DFT results

Within DFT-HSE06, Ag$_3$POS$_3$ (space group Cm) is found to have an enthalpy of formation of -0.5 eV per atom.
Within DFT-PBEsol, NiCo2CuSn4 (space group C2/m) (remark: without LO-TO splitting) is found to have a maximum zone-center phonon frequency (no LO-TO splitting) of 251 cm-1.
PdCrSe4 (space group P2/m) (spins alternating (100) planes) was studied in r2SCAN+rVV10 (remark: doubtful: it includes the strain energy of another functional's geometry), where its total energy with respect to the ferromagnetically initialized calculation equals 14.33 meV per Cr atom.
Within DFT-r2SCAN, SnSiO3 (space group P2/c) is found to have an enthalpy of formation of -2.3 eV per atom.
Within DFT-PBEsol, Sc4Co2PdZn (space group R-3m) (spins alternating (10-10) planes) is found to have a mass density of 6.053 g/cm^3 and a mean nearest-neighbour distance of 2.749 Å.
Within PET-OMat-S (machine-learned potential), In3GaBAs5 (space group R3m) is found to have an elastic modulus C$_{44}$ of 27.00 GPa, a Poisson's ratio from the Hill-averaged bulk and shear moduli of 0.304, a H$_V$ (empirical estimate) of 3.876 GPa, an aggregate compressional wave velocity V$_P$ of 4.164 km s⁻¹, a polycrystalline transverse sound velocity of 2.211 km s⁻¹ and a Debye temperature from elastic constants of 250.6 K.
In$_2$Al$_6$Sb$_5$As$_3$ (space group P3m1) (-1.5% biaxial strain in the (0001) plane, other dimensions held) was studied in DFT-HSE06, where its strong optical absorption onset E$_{onset}$ at 10 μm⁻¹ equals 2.796 eV, its reflectance R at λ = 589 nm equals 31.68 %, its refractive index at a wavelength of 589 nm equals 3.569, its optical constant k at λ = 589 nm equals 0.145, its refractive index at a wavelength of 193 nm equals 1.147 and its optical constant k at λ = 193 nm equals 2.548.
Ba$_2$RuFeO$_6$ (space group Fm$\bar{3}$m) was studied in DFT-r2SCAN, where its maximum site-projected spin moment equals 4.036 μ_B.
LiAg$_3$ (space group Pm$\bar{3}$m) was studied in DFT-PBEsol, where its mass density equals 8.619 g/cm^3, its mean nearest-neighbour distance equals 2.824 Å, its unit-cell edge length a equals 3.993 Å and its ⟨d⟩ from the Li site to its 12 NNs equals 2.824 Å.
Pd$_3$Au$_2$AgIn$_2$ (space group R3m) was studied in DFT-PBEsol, where its volume per atom equals 17 Å^3/atom.
Cu4Mg2SiGeS8 (space group Amm2) was studied in MS1, where its hole eff. mass (directional harmonic avg.) equals 0.664 m_e.
RbKNaSb (space group P$\bar{3}$m1) was studied in DFT-HSE06, where its enthalpy of formation equals -0.5 eV per atom.
Sc$_2$OsNi (space group P4/mmm) was studied in PBEsol+DMFT, where its calculated E$_g$ equals 0.0 eV.
Within TPSS, TaTiSn$_2$Se$_8$ (space group C2/m) is found to have a calculated E$_g$ of 0.0 eV.
Within HSE12+SOC, CaAuMg3 (space group I4mm) is found to have a volume per atom of 25 Å^3/atom.
NbVMo4 (space group P21/m) (+2.4% biaxial strain in the (001) plane) was studied in DFT-r2SCAN, where its volume per atom equals 16 Å^3/atom.
Mg$_2$SiTe$_4$ (space group I$\bar{4}$2m) was studied in WC, where its CBM effective mass equals 0.70 m_e.
L12 TiAl$_3$ (space group Pm$\bar{3}$m) (-2% uniaxial strain along [110]) was studied in mBEEF, where its DOS within ~0.2 eV of E$_F$ equals 0.539 states/eV per atom, its ⟨v$_F$⟩ equals 5.368 10⁵ m/s, its strain energy equals 5.493 meV per atom and its uniaxial stress (tension positive) equals -4.206 GPa.
Ge$_6$Se$_5$Te (space group C2/m) (+0.5% uniaxial strain along [010]) was studied in DFT-r2SCAN, where its unit-cell edge length a equals 17.63 Å, its cell length b equals 4.002 Å, its lattice parameter c equals 8.262 Å, its mass density equals 5.597 g/cm^3, its mean nearest-neighbour distance equals 2.683 Å and its minimum first-shell coordination distance d$_{min}$ of Ge equals 2.622 Å.
Within PBEsol+D3(BJ), Ca$_2$InBi$_5$ (space group I4/mmm) is found to have a DOS within ~0.2 eV of E$_F$ of 0.525 states/eV per atom.
ZnAl2Se4 (space group R-3m) (+3% biaxial strain in the (0001) plane) was studied in r2SCAN+D3(BJ), where its calculated E$_g$ equals 1.3 eV. Experimentally, ZnAl2Se4 (I-4) has a band gap of 3.52 eV (at 13 K, by optical spectroscopy, on a single crystal).
Within DFT-r2SCAN, Sr$_2$Ir$_2$Al$_7$Cd (space group P2/m) is found to have a DOS within ~0.4 eV of E$_F$ of 0.344 states/eV per atom.
Within DFT-HSE06, LuAuAg (space group I4mm) is found to have a calculated E$_g$ of 0.0 eV.
HfZrMo$_4$O$_{16}$ (space group C2/m) (+2% uniaxial strain along [100]) was studied in DFT-r2SCAN (remark: doubtful), where its CBM effective mass equals 0.95 m_e.